DFT results

| Formula | Symmetry | System | Theory | Remark | Result | observed |
|---|---|---|---|---|---|---|
| cubic perovskite strontium cobaltite | - | - | GGA-PBEsol | - | electronic DOS in a window of about ±0.2 eV centered on the Fermi energy 0.667 states/eV per atom; spin polarization ratio near the Fermi energy -74.63 %; max. atomic spin moment ms 1.772 μ_B | ordered moment = 2.1 μB (cubic perovskite, polycrystal, for Co, electrochemical synthesis) |
| rhombohedral LiAlPI | R3m | - | PET-OMAD-S (machine-learned potential) | without LO-TO splitting | highest optical phonon frequency at Γ 540 1/cm | - |
| rhombohedral Sc2MgO4 | R3m | under an applied pressure of 2.5 GPa | GGA-PBEsol | - | atomic volume 11.9 Å3/atom | - |
| tetragonal WGeSi | I4mm | - | PET-MAD-S 1.6 (machine-learned potential) | - | elastic stiffness c44 153.5 GPa; ν (Hill average) 0.182; vL (polycrystal) 5.933 km/s; shear sound speed (polycrystalline) 3.700 km/s; Debye temperature from elastic constants 501.5 K | - |
| trigonal Mg2CdZnO4 | P3m1 | ordered P3m1 structure with 30% unlike-atom pairs | PET-OMat-S (machine-learned potential) | - | atomic volume 13.4 Å3/atom | - |
| rhombohedral Na2SbNO6 | R32 | - | GGA-PBEsol | - | density 3.196 g/cm³; nearest-neighbor distance averaged over all atoms 1.707 Å; lattice parameter a 5.496 Å; unit cell dimension c 16.55 Å; average Sb-site bond length (3 nearest neighbors) 1.848 Å | - |
| 19H-silicon carbide | - | - | GGA-PBEsol | - | atomic volume 10.4 Å3/atom | volume = 10.34 Å³/atom (diffraction) |
| hexagonal WC2 | P6222 | - | GGA-PBE | - | density 12.85 g/cm³; nearest-neighbor distance averaged over all atoms 2.166 Å; lattice parameter a 4.114 Å; unit cell dimension c 5.499 Å; average C-site bond length (10 nearest neighbors) 2.296 Å | - |
| orthorhombic Ta3Ni2Al4 | C222 | - | rev-vdW-DF2 | - | electronic DOS in a window of about ±0.2 eV centered on the Fermi energy 0.807 states/eV per atom | - |
| PtCuAl2 | P2/m | - | GGA-PBE | - | electronic DOS in a window of about ±0.2 eV centered on the Fermi energy 0.322 states/eV per atom; average vF 7.387 10⁵ m/s | - |
| tetragonal thorium dioxide (ThO2) | P42/mnm | - | GGA-PBEsol | - | static dielectric constant ε0 17.2 | ThO2 (Fm-3m): static permittivity = 18.9 (low-frequency dielectric measurement) |
| monoclinic Co2WMoO8 | P2 | - | GGA-PBE | - | minimum distance from Mo to its nearest neighbors 1.802 Å; maximum distance from Mo to its first-shell neighbors 2.162 Å | - |
| CdZnGa4O8 | C2/m | - | GGA-PBE | - | effective mass of electrons 0.18 m_e | - |
| tetragonal tungsten diarsenide (WAs2) | I4/mmm | in the WSi2 lattice | GGA-PBEsol | - | nearest-neighbor distance averaged over all atoms 2.603 Å; average As-site bond length (10 nearest neighbors) 2.610 Å | - |
| Ge2InGaTe5 | P3m1 | - | rev-vdW-DF2 | - | atomic volume 28.3 Å3/atom | - |
| hexagonal LaH2F | P6/mmm | - | WC | doubtful | effective mass of electrons 0.48 m_e | - |
| NbRu2Al | P4/mmm | +6.75% shear strain between [110] and [001] | PET-OMAD-S (machine-learned potential) | without LO-TO splitting | highest optical phonon frequency at Γ 386 1/cm | - |
| α-quartz silica | P3121 | - | non-SCC DFTB (tight binding) | - | arithmetic mean of the Voigt and Reuss shear moduli 35.27 GPa; aggregate Young's modulus Y (VRH) 71.64 GPa; total-energy difference E − E_P3221 0.00 meV/atom; ν (Hill average) 0.016; vL (polycrystal) 5.147 km/s; shear sound speed (polycrystalline) 3.611 km/s | shear modulus = 44.3 GPa (295 K, Voigt-Reuss-Hill average of measured elastic constants), Young's modulus = 76 GPa (quartz, single crystal, whisker, along whisker axis), Poisson's ratio = 0.079 (295 K, Voigt-Reuss-Hill average of measured elastic constants), longitudinal speed of sound = 6.06 km/s (quartz, isotropic polycrystalline average), transverse speed of sound = 4.09 km/s (295 K, Voigt-Reuss-Hill average of measured elastic constants) |
| CoAgSi2 | Pmc21 | -1% biaxial strain in the (100) plane | LDA | - | electronic DOS in a window of about ±0.2 eV centered on the Fermi energy 0.361 states/eV per atom | - |
| rutile manganese dioxide | - | shear strain of +6.75% between the [100] and [001] directions | GGA-PBEsol | - | electronic DOS in a window of about ±0.2 eV centered on the Fermi energy 0.255 states/eV per atom; max. atomic spin moment ms 2.422 μ_B; strain energy 19.72 meV/atom; stress in shear 10.29 GPa | unstrained MnO2 (rutile, P42/mnm): ordered moment = 2.34 μB (for Mn, neutron scattering) |
| Mg2Pt3Zn | R-3m | - | GGA-PBE | - | electronic DOS in a window of about ±0.2 eV centered on the Fermi energy 0.416 states/eV per atom | - |
| orthorhombic HfZrTi2Si8 | Amm2 | +2% (001) biaxial strain | PET-OMat-S (machine-learned potential) | - | strain energy 10.39 meV/atom; direction-averaged in-plane stress σip (positive for tension) 5.232 GPa | - |
| orthorhombic palladium monogermanide | - | - | r²SCAN | - | electronic DOS in a window of about ±0.4 eV centered on the Fermi energy 0.258 states/eV per atom | - |
| tetragonal FePt2Ni5 | P4/mmm | -0.75% (001) biaxial strain | GGA-PBEsol | - | lattice parameter a 5.070 Å; unit cell dimension c 3.641 Å; density 13.12 g/cm³; nearest-neighbor distance averaged over all atoms 2.530 Å; minimum distance from Ni to its nearest neighbors 2.526 Å; maximum distance from Ni to its first-shell neighbors 2.559 Å | - |
| Cs2MgAsI | Ima2 | - | PET-OMat-S (machine-learned potential) | - | atomic volume 46.5 Å3/atom | - |
| GeSi3O8 | C2/m | - | GGA-PBE | - | lattice parameter a 8.575 Å; unit cell dimension b 5.499 Å; unit cell dimension c 4.299 Å; density 4.667 g/cm³; nearest-neighbor distance averaged over all atoms 1.788 Å; conventional unit cell angle β 90.50 degrees | - |
| trigonal Cd2OTe | P3m1 | - | LDA | - | electronic DOS in a window of about ±0.2 eV centered on the Fermi energy 0.264 states/eV per atom | - |
| CoPd | P3m1 | - | GGA-PBE | - | ΔHf 0.07 eV per atom | - |
| orthorhombic HfSnGe2O8 | Cmm2 | +2.4% (010) biaxial strain | HSE06@PBE | - | calculated energy gap 3.02 eV | - |
| cubic CoPt | Pm-3m | - | r²SCAN | - | atomic volume 13.8 Å3/atom | CoPt (P4/mmm): volume = 13.34 Å³/atom (diffraction) |
| rhombohedral RbLaS2 | R-3m | -2.4% (10-10) biaxial strain | PET-OMAD-S (machine-learned potential) | - | strain energy 6.910 meV/atom; direction-averaged in-plane stress σip (positive for tension) -1.620 GPa | - |
| tetragonal Sr6CN2Te | P4/mmm | - | PET-OMAD-S (machine-learned potential) | - | wavenumber of the lowest-lying optical phonon at the Brillouin zone centre (negative if imaginary) -154.1 1/cm | - |